Simulation summary

## GaAlTe2 [P-6m2]
r2SCAN meta-GGA results
formation enthalpy: -0.5 eV/atom

## Mn4PdS8 [C2/m]
r2SCAN meta-GGA results
formation enthalpy: -0.7 eV/atom

## Na2PdP [Cmcm]
r2SCAN+rVV10 results
formation enthalpy: -0.5 eV/atom

## InAl2P3 [Cc]
r2SCAN+rVV10 results
formation enthalpy: -0.6 eV/atom

## Li5Cu2Fe5O12 [C2]
r2SCAN+U results
formation enthalpy: -1.7 eV/atom

## NaAg4Ga2 [P42/mnm]
r2SCAN meta-GGA results
formation enthalpy: 0.0 eV/atom

## FeOsSi2 [P21]
r2SCAN meta-GGA results
formation enthalpy: -0.3 eV/atom

## Hf6In2N [P-3m1]
r2SCAN meta-GGA results
formation enthalpy: -0.6 eV/atom

## ThFe2Ge2 [I4/mmm]
r2SCAN meta-GGA results
formation enthalpy: -0.4 eV/atom

## Sr2NiMoO6 [I4/m]
r2SCAN+U results
formation enthalpy: -2.5 eV/atom
experiment: formation enthalpy = -2418 kJ/mol (powder, 298.15 K, drop solution calorimetry)

## Ca2BiF [P21/c]
r2SCAN meta-GGA results
formation enthalpy: -2.3 eV/atom

## CaPbTi2O6 [Pmc21]
HSE06 hybrid DFT results
formation enthalpy: -2.8 eV/atom

## ZrSeS [P21/m]
r2SCAN+rVV10 results
formation enthalpy: -1.7 eV/atom

## pilsenite (Bi4Te3)
r2SCAN+D4 results
formation enthalpy: -0.2 eV/atom

## Zr4InN2 [P63/mmc]
r2SCAN meta-GGA results
formation enthalpy: -1.3 eV/atom

## Cd4SeS3 [Pmn21]
r2SCAN+rVV10 results
formation enthalpy: -0.8 eV/atom

## Sc5Pt3 [P63/mcm]
r2SCAN meta-GGA results
formation enthalpy: -1.1 eV/atom

## HfMn6Ge6 [P6/mmm]
r2SCAN meta-GGA results
formation enthalpy: -0.3 eV/atom

## Pd5AlSb [Pnma]
r2SCAN meta-GGA results
formation enthalpy: -0.6 eV/atom

## YRuGa2 [Pnma]
r2SCAN meta-GGA results
formation enthalpy: -0.6 eV/atom

## Al2SiTe [I-42d]
HSE06+D3 results
formation enthalpy: -0.1 eV/atom

## BaNiO2 [Cmcm]
r2SCAN+U results
formation enthalpy: -2.0 eV/atom

## SrCaCd [P4/nmm]
r2SCAN+rVV10 results
formation enthalpy: -0.2 eV/atom

## HfSe3 [P21/m]
rev-vdW-DF2 results
formation enthalpy: -1.0 eV/atom

## Sb2TeSe5 [Cmcm]
r2SCAN+D4 results
formation enthalpy: -0.1 eV/atom

## LuInO3 [Ibca]
r2SCANh results
formation enthalpy: -2.8 eV/atom

## Fe5Rh4Ge [C2/m]
r2SCAN meta-GGA results
formation enthalpy: -0.3 eV/atom

## In2GeS [I-42d]
r2SCAN+rVV10 results
formation enthalpy: -0.3 eV/atom

## BaCaGa4O8 [Imm2]
r2SCAN meta-GGA results
formation enthalpy: -2.5 eV/atom

## Nb2In4C5 [R-3m]
r2SCAN meta-GGA results
formation enthalpy: 0.6 eV/atom

## B2 NiAl [Pm-3m]
DFT (PBEsol) results
formation enthalpy: -0.7 eV/atom
experiment: formation enthalpy = -120 kJ/mol (give or take 0.041, by oxide melt solution calorimetry)

## Sc3PtCu2 [P-3m1]
r2SCAN meta-GGA results
formation enthalpy: -0.7 eV/atom